Calculated properties

Q: What does DFT-LDA give for a slab model of the (11-20) surface of In2SbBi (~7 Å thick ({110} of the parent cubic lattice))?
A: The IP is 4.63 eV.

Task: estimate the DFT (PBE) result for Zr2Ag (I4/mmm).
Answer: average volume per atom 21.5 Å3/atom
As measured, it has a volume of 21.08 Å³/atom (diffraction).

Task: estimate the DFT (PBE) result for gallium on the silicon site in willemite-II silicon nitride (doped with 8.33% gallium).
Answer: largest local magnetic moment (spin contribution) 0.071 μB

Q: What does DFT (PBEsol) give for molybdenum on the rhenium site in TaRe2 (I4/mmm) (site fraction 1/18) (remark: doubtful)?
A: The substitutional energy is -0.35 eV.

Q: What does DFT (PBEsol) give for ordered WSi1.5Ge0.5 (Amm2)?
A: The lattice constant a is 4.570 angstrom, the cell length b is 4.574 angstrom, the c is 7.917 angstrom, the calculated density is 10.53 g/cm³, the average distance from each atom to its closest neighbor is 2.610 angstrom and the smallest interatomic separation is 2.590 angstrom.

Task: estimate the PET-OMAD-S (machine-learned potential) result for LaRu3Ge2 (P6/mmm).
Answer: average volume per atom 17.1 Å3/atom

Q: What does r2SCAN meta-GGA give for TiPt3Si4 (Pm)?
A: The electronic density of states near the Fermi level (within about 0.4 eV) is 0.459 states/eV per atom.

Q: What does MACE-MPA-0 (machine-learned potential) give for the (10-11) face of PtTe (R-3m) (6.8 Å thin film)?
A: The γ_surf is 0.46 J/m².

Q: What does HSE06@PBE give for the (100) face of HfSnO4 (P21/m) (11.3 Å thin film)?
A: The calculated Eg (direct) is 3.798 eV.

Q: What does SevenNet-l3i5 (machine-learned potential) give for InAl5As6 (Pmm2)?
A: The average volume per atom is 24.6 Å3/atom.

Q: What does DFT (PBE) give for a neutral titanium antisite on the silicon site in ordered TiSi0.5Ge0.5 (Pmmm) (32-atom supercell)?
A: The average displacement of first-nearest-neighbor atoms away from the defect site is -0.008 angstrom and the displacement d_max of the most displaced host atom is 0.173 angstrom.

Q: What does r²SCAN+D3(BJ) give for ordered In0.5Al0.25Ga0.25Se0.5Te0.5 (Pm)?
A: The direction-averaged hole mass mh (harmonic mean) is 0.190 m₀.

Task: estimate the r2SCAN meta-GGA result for tantalum on the ruthenium site in cubic ruthenium diselenide (site fraction 1/8).
Answer: net spin magnetic moment per cell 2.967 μB

Q: What does HSE06@PBE give for a two-dimensional (2D) nanosheet of ordered Sb2Se0.5Te2.5 (C2/m) (2-layer-thick film)?
A: The calculated Eg (direct) is 0.606 eV.

Task: estimate the r2SCAN meta-GGA result for the (100) face of TiW (Cmmm) (9.4 Å thin film).
Answer: E_vac − EF 3.79 eV

Q: What does DFT (PBEsol) give for SrCaNbTiO6 (Pmmm)?
A: The mean nearest-neighbour (NN) distance of calcium for a coordination number of 12 is 2.778 angstrom.

Q: What does MACE-MPA-0 (machine-learned potential) give for Ti3GeO8 (P3m1)?
A: The average volume per atom is 23.9 Å3/atom.

Q: What does WC give for the (001) face of TaMo2 (Cmcm) (6.7 Å thin film) (remark: doubtful: it includes the strain energy of another functional's geometry)?
A: The γ_surf is 3.31 J/m².

Q: What does HSE06@PBE give for a two-dimensional (2D) nanosheet of alpha-lead monoxide (4-layer-thick film)?
A: The electron affinity is 2.48 eV.

Q: What does LAK give for the (110) face of B3 aluminum arsenide (16.2 Å thin film)?
A: The calculated band-gap energy is 1.62 eV.
Experiment gives bulk AlAs (zincblende, F-43m) a band gap of 2.15 eV (300 K, indirect, excitonic gap, photoluminescence).

Q: What does DFT (PBE) give for the (110) face of zinc-blende Sn0.5Ge0.5 (H-passivated thin film, t = 4.4 Å)?
A: The excess energy per unit surface area vs. the bulk and free H2 molecules is 0.397 J/m².

Task: estimate the r2SCAN meta-GGA result for a sheet of Sb2Se2S (remark: doubtful: it includes the strain energy of another functional's geometry).
Answer: formation energy -0.25 eV per atom

Q: What does DFT (PBE) give for InScO3 (R3c)?
A: The average volume per atom is 12.6 Å3/atom.

Task: estimate the PBE+D4 result for the (001) face of rock-salt potassium fluoride (10.8 Å thin film).
Answer: γ_surf 0.25 J/m²

Task: estimate the AM05 result for the (10-10) face of MgIn5 (P-62m) (5.0 Å thin film).
Answer: E_vac − EF 3.81 eV

Q: What does DFT (PBE) give for the (100) face of ordered Zr0.5Ti0.5O2 (Pmn21) (3.9 Å thin film)?
A: The γ_surf is 0.37 J/m².

Q: What does DFT (PBE) give for the (010) surface of monoclinic ZrO2 (P21/c) (7.9 Å film)?
A: The IP is 3.73 eV.

Task: estimate the DFT-LDA result for ordered ZnS0.6Se0.4 (R3m) (remark: doubtful: it includes the strain energy of another functional's geometry).
Answer: formation energy -0.79 eV per atom

Q: What does DFT (PBE) give for the (100) face of CoNi2Al3 (Cmmm) (8.1 Å thin film) (remark: doubtful: it includes the strain energy of another functional's geometry)?
A: The γ_surf is 1.62 J/m².

Q: What does SevenNet-0 (machine-learned potential) give for the (110) surface of Sc3Al2N5 (I4/mmm) (8.7 Å film)?
A: The γ_surf is 0.85 J/m².

Q: What does DFT (PBE) give for the (0001) face of AgCu3O2 (R-3m) (12.5 Å thin film)?
A: The γ_surf is 0.18 J/m².

Q: What does r²SCAN+rVV10 give for the (100) surface of CuBiOTe (P4/nmm) (6.0 Å film) (remark: doubtful)?
A: The electronic density of states near the Fermi level (within about 0.2 eV) is 0.145 states/eV per atom.